DFT results

Formula & Space group & System & experimental value & Functional & Remark & Result \\
\hline
NbPtAl$_2$ & Cmmm & - & - & MS2 & - & density of electronic states g(E) within roughly 0.4 eV on either side of the Fermi level 0.437 states/eV per atom \\
VW & Fd$\bar{3}$m & - & - & GGA-PBEsol & - & density of electronic states g(E) within roughly 0.2 eV on either side of the Fermi level 0.882 states/eV per atom; average v$_F$ 5.211 10⁵ m/s; Hill-averaged shear modulus G$_H$ 73.02 GPa; VRH Young's modulus 200.3 GPa; elastic modulus C$_{11}$ 393.4 GPa; elastic modulus C$_{12}$ 193.9 GPa \\
GaBNP & P3m1 & at 6 GPa & - & r2SCANh & - & calculated lowest direct bandgap 1.483 eV \\
LaPdP & F$\bar{4}$3m & - & - & GGA-PBEsol & doubtful & static ε$_r$ 20 \\
rhodium & P6$_3$/mmc & -2% biaxial strain in the (0001) plane & - & r²SCAN & - & ρλ along the c-axis 3.262 10⁻¹⁶ Ω m²; E$_{strain}$ 20.75 meV/atom; mean in-plane stress σ$_∥$ (positive = tensile) -13.05 GPa \\
BaZnTe2O7 & Ama2 & at 2.5 GPa & - & r²SCAN & - & calculated lowest direct bandgap 2.484 eV \\
Pd$_2$Cu$_2$InSn & I4mm & - & - & r²SCAN & - & calculated band gap 0.0 eV \\
NbMoNiAl & F-43m & - & - & SOGGA11 & - & mean atomic volume 15 Å3/atom \\
manganese aluminum & Pm$\bar{3}$m & -0.8% biaxial strain in the (110) plane & - & GGA-PBEsol & - & net magnetic moment μ 0.9 μB/atom \\
LuNbO4 & P4/nbm & - & - & r²SCAN & - & lowest Γ-point phonon frequency excluding acoustic modes (imaginary reported as negative) 88.53 cm^-1; mean electronic dielectric constant ε$_∞$ 4.725; isotropically averaged refractive index n(λ → ∞) 2.174; birefringence Δn (n$_e$ − n$_o$) 0.062 \\
gallium selenide & Cm & - & GaSe (phase not stated): band gap 2.05 eV (298 K) & HISS+SOC & - & calculated band gap 1.6 eV \\
InAl$_4$AsSb$_4$ & R3m & -0.75% uniaxial strain along [11-20] & - & CHGNet 0.3.0 (machine-learned potential) & - & mean atomic volume 29 Å3/atom \\
Ba$_2$SH$_2$ & P$\bar{3}$m1 & at 1.5 GPa & - & r²SCAN & - & mean atomic volume 25 Å3/atom \\
ordered Sn$_{0.2}$Ge$_{0.8}$ & R3m & at 6 GPa & - & GFN1-xTB (tight binding) & - & mean atomic volume 24 Å3/atom \\
L12 AuTi$_3$ & - & - & - & r²SCAN & without LO-TO splitting & top zone-centre optical mode 261 cm^-1 \\
Cr$_2$Mn$_3$Al & P4/mmm & - & - & HSEsol & - & lowest Γ-point phonon frequency excluding acoustic modes (imaginary reported as negative) 150.7 cm^-1 \\
SrLiSb & P$\bar{6}$m2 & - & - & MVS & - & direction-averaged hole mass m$_h$ (harmonic mean) 0.433 m_0 \\
TiPdSi$_2$ & Pmn2$_1$ & - & - & PET-OMat-S (machine-learned potential) & - & lowest Γ-point phonon frequency excluding acoustic modes (imaginary reported as negative) 100.0 cm^-1 \\
ordered NbS$_{0.5}$Se$_{1.5}$ & P3m1 & - & - & r2SCAN+D3(BJ) & - & mean atomic volume 21 Å3/atom \\
Lu$_2$NSeF & C2/m & - & - & GGA-PBEsol & - & mean atomic volume 17 Å3/atom \\
In2Se5S & P1 & - & - & HLE17 & doubtful & direction-averaged hole mass m$_h$ (harmonic mean) 1.232 m_0 \\
BeCdSn$_2$SbAs$_3$ & Cm & -3.6% biaxial strain in the (001) plane, other dimensions held & - & r²SCAN & - & lowest Γ-point phonon frequency excluding acoustic modes (imaginary reported as negative) 47.24 cm^-1 \\
Ag$_2$Ni$_3$As & R$\bar{3}$m & - & - & GGA-PBEsol & without LO-TO splitting & top zone-centre optical mode 343 cm^-1 \\
alpha-vanadium pentoxide & Pmmn & - & volume 12.80 Å³/atom (292 K, diffraction) & r2SCAN+D3(BJ) & - & mean atomic volume 12 Å3/atom \\